1. PrNi₂As₂ [P4/nmm, no. 129]: r2SCAN volume 16.7 Å³/atom
2. kesterite Cu2CdGeS4 [I-4]: the Wannier-Mott model (on r2SCAN's masses and permittivity) radius of the exciton by the Wannier-Mott model 44.4 Å, binding energy of the exciton by the Wannier-Mott model 0.019 eV
3. Cs₄BaAs₂ [P4₂/mcm, no. 132]: r2SCAN+rVV10 hole mass in the heaviest direction 1.95 mₑ, holes' distance to the next band at their edge 0.15 eV, electrons' least distance to the next band, among the states near their edge 0.48 eV, holes' least distance to the next band, among the states near their edge 0.09 eV
4. BaLa2ZnO5 [I4/mcm]: r2SCAN mean linear thermal expansion at 300 K in the full quasi-harmonic approximation by r2SCAN 15.2 10⁻⁶/K, share of the positive part of the expansion at 300 K that modes with a negative Grüneisen parameter cancel, by r2SCAN 0.0 %
5. CsNaPtP₂ [Cmcm, no. 63]: r2SCAN+rVV10 (remark: without LO-TO splitting) highest zone-center phonon frequency 512 cm-1
6. Li₇Rh [Fm3̄m, no. 225]: PBEsol formation energy 0.01 eV/atom
7. ZrTiInC [P6̄m2, no. 187]: PBEsol volume 16.3 Å³/atom
8. TlI [Cmcm]: r2SCAN volume 40.2 Å³/atom; vs experiment: volume 38.86 Å³/atom (diffraction)
9. MgB₄ [Pnma, no. 62]: PBEsol mean linear thermal expansion at 300 K in the full quasi-harmonic approximation by PBEsol 6.4 10⁻⁶/K, share of the other modes' expansion at 300 K that stiffening modes cancel, by PBEsol 0.0 %
10. MgIr3Si7 [R-3c]: r2SCAN volume 14.8 Å³/atom; vs experiment: volume 14.82 Å³/atom (294 K, diffraction)
11. Ba2Al2GeSi [P-6m2]: r2SCAN logarithmic mean energy of the phonons that couple in r2SCAN 7.0 meV, London penetration depth without defects in r2SCAN 91 nm, coherence length without defects in r2SCAN 29 nm, spread of the superconducting gap over the Fermi surface in r2SCAN 26 %, product of λ and the phonons' mean square energy in r2SCAN 179 meV²
12. NaSnP [P6₃mc, no. 186]: r2SCAN volume 25.6 Å³/atom